hcp La (P63/mmc); AM05; near-Fermi-level density of states (DOS, window half-width ≈ 0.2 eV): 1.836 states/eV per atom; avg. Fermi velocity v_F: 3.345 10⁵ m/s
YP (Fm-3m); rev-vdW-DF2; near-Fermi-level density of states (DOS, window half-width ≈ 0.2 eV): 0.105 states/eV per atom
diamond cubic Sn, +4.5% biaxial strain in the (001) plane; rSCAN; near-Fermi-level density of states (DOS, window half-width ≈ 0.2 eV): 0.068 states/eV per atom
ordered AlP₀.₅Sb₀.₅ (R3m), on the lattice of Al2PAs; LDA; near-Fermi-level density of states (DOS, window half-width ≈ 0.2 eV): 0.040 states/eV per atom
RuCu₂Al (Fm-3m); PBE; near-Fermi-level density of states (DOS, window half-width ≈ 0.2 eV): 0.616 states/eV per atom; avg. Fermi velocity v_F: 3.802 10⁵ m/s
hexagonal ReB2 (P63/mmc), -1% uniaxial strain along [0001]; WC; near-Fermi-level density of states (DOS, window half-width ≈ 0.2 eV): 0.204 states/eV per atom
ScAg₂Ga (Fm-3m); LDA (VWN)+SOC; near-Fermi-level density of states (DOS, window half-width ≈ 0.2 eV): 0.369 states/eV per atom; avg. Fermi velocity v_F: 6.376 10⁵ m/s
ZrAgCuAl (P4mm), on the lattice of TiAgCuAl; LDA; near-Fermi-level density of states (DOS, window half-width ≈ 0.2 eV): 0.610 states/eV per atom; avg. Fermi velocity v_F: 4.657 10⁵ m/s
RuIr (P-3m1); PBE; near-Fermi-level density of states (DOS, window half-width ≈ 0.2 eV): 0.889 states/eV per atom; avg. Fermi velocity v_F: 5.211 10⁵ m/s
W (Im-3m), -1% biaxial strain in the (001) plane; r2SCAN; near-Fermi-level density of states (DOS, window half-width ≈ 0.2 eV): 0.396 states/eV per atom; avg. Fermi velocity v_F: 8.695 10⁵ m/s; intraband plasma frequency ω_p (isotropic average): 7.599 eV; Drude ħω_p (ab-plane component): 7.619 eV; c-axis Drude plasma frequency: 7.559 eV; direction-averaged ρλ: 8.737 10⁻¹⁶ Ω m² [experiment: W (Im-3m): product of resistivity and mean free path 10.1 10⁻¹⁶ Ω m² (film, by Fuchs' model, Fuchs-Sondheimer fit of resistivity against thickness); unstrained W (Im-3m): plasma energy 7 eV (infrared surface-wave interferometry), plasma energy 6.2 eV (295 K, Drude fit), plasma energy 6.41 eV (Drude fit by eye to infrared optical constants)]
C15 YNi₂; PBEsol (remark: doubtful); near-Fermi-level density of states (DOS, window half-width ≈ 0.2 eV): 0.502 states/eV per atom
A15 Nb3Sn (Pm-3n), +0.5% biaxial strain in the (001) plane; PBEsol; near-Fermi-level density of states (DOS, window half-width ≈ 0.2 eV): 1.354 states/eV per atom; strain energy per atom: -1.248 meV per atom; average in-plane stress (tensile positive): 0.406 GPa